First-principles data

| Formula | Space group | System | Functional | Remark | Result | experiment |
|---|---|---|---|---|---|---|
| Sc5GaN6 (scandium gallium nitride) | P-3m1, no. 164 | - | r²SCAN | - | effective mass of electrons 0.33 m₀ | - |
| GeF2 | Pnma, no. 62 | +1.5% biaxial strain in the (001) plane, other dimensions held | PBE+D3(BJ) | doubtful | directionally averaged hole effective mass (harmonic mean) 5.874 m₀ | - |
| InScN2 | P3m1 | - | GGA-PBEsol | - | Voigt–Reuss–Hill shear modulus 46.82 GPa; Young's modulus E in the Hill approximation 126.3 GPa; C11 224.4 GPa; C12 124.1 GPa; C13 106.7 GPa | - |
| SnHfS4 | P3m1 | - | optB88-vdW | - | theoretical minimum direct energy gap 1.645 eV | - |
| ordered Mg0.5Zn0.5Se | R3m, no. 160 | - | LDA | - | cell volume per atom 23 Å3/atom | - |
| Hf2SnO6 (hafnium tin oxide) | I4/mmm, no. 139 | at 4 GPa | GLLB-SC | - | effective mass of electrons 0.40 m₀ | - |
| beta-GaS | P63/mmc, no. 194 | +2% biaxial strain in the (0001) plane | MACE-MPA-0+D3(BJ) (machine-learned potential) | - | cell volume per atom 23 Å3/atom | unstrained GaS (P63/mmc): volume = 21.57 Å³/atom (diffraction) |
| Ag-In-Au-Sn compound AgInAu2Sn | P3m1, no. 156 | at 6 GPa | r²SCAN | - | theoretical band gap 0.0 eV | - |
| ordered Sn0.5Si0.5O2 | Cmmm, no. 65 | +0.5% biaxial strain in the (001) plane | GGA-PBEsol | without LO-TO splitting | highest Γ-point phonon frequency 816 cm⁻¹ | - |
| L12 Mg3In | Pm-3m, no. 221 | - | AM05 | - | cell volume per atom 22 Å3/atom | - |
| Na3VO4 | Pmn21 | - | PBE+U | - | net magnetization 0.0 μ_B/atom | - |
| GaAl2P3 (gallium aluminum phosphide) | Cc, no. 9 | +3.6% biaxial strain in the (010) plane | GGA-PBE | - | unit-cell edge length a 6.986 Å; cell length b 11.48 Å; c lattice constant 6.987 Å; density 2.724 g/cm³; average nearest-neighbour interatomic distance 2.404 Å; shortest Ga–neighbor distance in the first coordination shell 2.410 Å | - |
| Li8SrCaB4O12 | P2/m | - | GGA-PBEsol | - | effective mass of electrons 0.60 m₀ | - |
| Mg6SiSnGe | Imm2, no. 44 | +2.4% biaxial strain in the (010) plane | HSEsol | doubtful: the step to a band edge, which was taken from another method's bands, may not hold here | theoretical minimum direct energy gap 0.523 eV | - |
| cubic CdTe | - | -4.5% uniaxial strain along [111] | GGA-PBE | without LO-TO splitting | highest Γ-point phonon frequency 137 cm⁻¹ | unstrained CdTe (F-43m): highest zone-centre phonon = 141 cm⁻¹ (Raman scattering) |
| ordered Mg0.5Zn0.5O | C2/m, no. 12 | +1% uniaxial strain along [010] | r²SCAN | - | cell volume per atom 10 Å3/atom | - |
| LaYO3 (lanthanum yttrium oxide) | P3m1, no. 156 | at 7.5 GPa | GW (G0W0 from PBE) | - | theoretical minimum direct energy gap 6.034 eV | - |
| Hf3VS8 | P-3m1 | +2% biaxial strain in the (0001) plane | LDA | - | largest atomic spin magnetic moment 1.213 Bohr magnetons | - |
| MoWO6 | P4/mmm | +1.5% biaxial strain in the (001) plane | PW91 | - | theoretical minimum direct energy gap 0.178 eV | - |
| Li-Sc-Ta-Co compound Li2ScTaCo4 | R-3m, no. 166 | - | MACE-MPA-0 (machine-learned potential) | - | C44 45.56 GPa | - |
| BaSrZr2O6 | Amm2 | -0.5% uniaxial strain along [001] | SevenNet-l3i5 (machine-learned potential) | - | cell volume per atom 15 Å3/atom | - |
| AlP | P-6m2 | - | r2SCAN+D3(BJ) | - | electronic density of states near the Fermi level (within about 0.2 eV) 0.273 states/eV per atom; mean Fermi velocity ⟨v_F⟩ 12.38 10⁵ m/s; energy difference ΔE with respect to the zincblende phase 576.5 meV per atom | - |
| B1 ZrC | - | - | GGA-PBE | - | C44 151.4 GPa | C44 = 159.3 GPa (cubic, single crystal, 298 K) |
| WC-type HfN | - | - | LDA | - | formation enthalpy -1.8 eV atom⁻¹ | HfN (B1, Fm-3m): formation enthalpy = -88.2 kcal/mol (298 K) |